At the r2SCAN level, cubic Cu₆MgO₈ [Fm-3m, No. 225] shows a formation energy per atom of -1.00 eV/atom.
At the r2SCAN level, C15 HfMo₂ shows a formation energy per atom of -0.17 eV/atom. As measured, it has a formation enthalpy of -0.06633 eV/atom (powder, high-temperature direct synthesis calorimetry).
At the r²SCAN+rVV10 level, orthorhombic AuCs₃Na [Cmcm, No. 63] shows a formation energy per atom of -0.10 eV/atom.
At the r²SCAN+rVV10 level, monoclinic Se₄Te [Cc, No. 9] shows a formation energy per atom of 0.11 eV/atom.
According to r2SCAN, LiCrTe2 [P-3m1] has a formation energy per atom of -0.75 eV/atom.
According to r2SCAN, Mg3Sb2 [P-3m1] has a formation energy per atom of -0.50 eV/atom. In the lab, it shows a formation enthalpy of -313 kJ/mol (trigonal, 298 K).
At the r²SCAN+rVV10 level, rhombohedral BaKO₆PdTa [R3m, No. 160] shows a formation energy per atom of -2.27 eV/atom.
According to r²SCAN+rVV10, HfGeSe [I4/mmm] has a formation energy per atom of -1.00 eV/atom.
At the r²SCAN+rVV10 level, K3TeF [Pm-3m] shows a formation energy per atom of -1.97 eV/atom.
At the r2SCAN level, cubic Be₃Ni₉Si₄ [Pm-3m, No. 221] shows a formation energy per atom of -0.48 eV/atom.
At the r²SCAN+rVV10 level, AcAs [Fm-3m] shows a formation energy per atom of -1.78 eV/atom.
At the r2SCAN level, LiFe6Ge6 [Immm] shows a formation energy per atom of -0.10 eV/atom.
According to HSEsol, monoclinic In₁₇NbS₃₆Sb₆ [Pm, No. 6] has a formation energy per atom of -0.57 eV/atom.
According to r2SCAN, monoclinic CsMn₃O₂₄Si₈W [P2, No. 3] has a formation energy per atom of -2.69 eV/atom.
According to r²SCAN+rVV10, magnesium scandium selenide spinel has a formation energy per atom of -1.83 eV/atom.
According to r2SCAN, IrBe4Al [F-43m] has a formation energy per atom of -0.63 eV/atom.
According to r2SCAN, Li3Sr3MgGa5Al8N16 [P1] has a formation energy per atom of -1.06 eV/atom.
At the r²SCAN+U level, trigonal BaCoO₂ [P3₁21, No. 152] shows a formation energy per atom of -2.09 eV/atom.
At the r²SCAN+rVV10 level, orthorhombic CsGaIn₅Pt₃ [Pmmn, No. 59] shows a formation energy per atom of -0.46 eV/atom.
At the r2SCAN level, cubic C₁₅Hf₄Zr₁₂ [Im-3m, No. 229] shows a formation energy per atom of -1.01 eV/atom.
According to HSE06, rhombohedral AlN₂Sc [R-3m, No. 166] has a formation energy per atom of -1.62 eV/atom.
At the r²SCANh level, Li2BaSrSb2 [P-3m1] shows a formation energy per atom of -1.18 eV/atom.
At the r2SCAN level, Ca7MgCd2O10 [Cm] shows a formation energy per atom of -2.78 eV/atom.
According to r²SCAN+U, triclinic BeO₆V₂ [P-1, No. 2] has a formation energy per atom of -2.44 eV/atom.
At the r2SCAN level, tetragonal HfN₂Zr [P4/mmm, No. 123] shows a formation energy per atom of -1.91 eV/atom.
At the HSEsol level, triclinic InMg₈Se₃Te₆ [P1, No. 1] shows a formation energy per atom of -1.02 eV/atom.
According to r²SCAN+rVV10, orthorhombic CaGaSe₈Y₃Zn [Pmn2₁, No. 31] has a formation energy per atom of -1.73 eV/atom.
At the r2SCAN level, orthorhombic Ag₃Sn [Amm2, No. 38] shows a formation energy per atom of 0.04 eV/atom. Experiment gives Ag3Sn (Pmmn) a formation enthalpy of -16.8 kJ/mol (298 K).
At the r2SCAN level, LiNbO2 [P63/mmc] shows a formation energy per atom of -2.55 eV/atom.
According to r2SCAN, rhombohedral Ag₂CrMnSe₄ [R3m, No. 160] has a formation energy per atom of -0.54 eV/atom.
At the r²SCAN+U level, triclinic Ba₆Mn₅O₄₂P₁₁V₂ [P1, No. 1] shows a formation energy per atom of -2.79 eV/atom.
At the r2SCAN level, monoclinic Mn₄O₁₂Sr₃Tl₂ [C2/m, No. 12] shows a formation energy per atom of -2.21 eV/atom.